DFT (LDA) run on Ag₃In₃Sn₂ in Pmm2 finished: average DOS within approximately ±0.2 eV of the Fermi level = 0.358 states/eV per atom
DFT (LDA) run on LuZn3PAs2 in P-6m2, +1% uniaxial strain along [0001], other dimensions held finished: electron band mass = 0.09 mₑ
DFT-PBEsol run on Mg₄HfN₄ in P-43m finished: low-frequency dielectric constant = 11
rVV10 run on MgGeSe₂ in P4mm finished: volume = 26 Å3/atom
PBE0@PBE run on wurtzite GaP in P63mc finished: calculated E_gap = 2.7 eV [measured: GaP (P63mc): band gap 2.19 eV (nanostructure, film, 10 K, photoluminescence excitation)]
DFT-r2SCAN run on TaWSe₂Te₂ in P3m1 finished: average DOS within approximately ±0.2 eV of the Fermi level = 0.478 states/eV per atom
DFT-r2SCAN run on PtNi3Ge4 in Pm (remark: doubtful: it includes the strain energy of another functional's geometry) finished: formation energy from the elements = -0.3 eV per atom
PBE+D3 run on AuAlI4 in R-3m, at 0.5 GPa finished: average DOS within approximately ±0.2 eV of the Fermi level = 0.918 states/eV per atom
DFT-PBE run on RuCoNiSi6 in Imm2 finished: average DOS within approximately ±0.2 eV of the Fermi level = 0.333 states/eV per atom
DFT-PBEsol run on CdZn2SeTe2 in Cm finished: volume = 28 Å3/atom
DFT-PBEsol run on PbF₂ in Fm-3m, -1.5% biaxial strain in the (111) plane (remark: without LO-TO splitting) finished: top zone-centre optical mode = 257 cm⁻¹ [measured: unstrained PbF2 (Fm-3m): highest zone-centre phonon 257 cm⁻¹ (300 K, Raman scattering)]
HSE06+D3(BJ) run on Cd3HgSe4 in Pm finished: calculated E_gap = 1.1 eV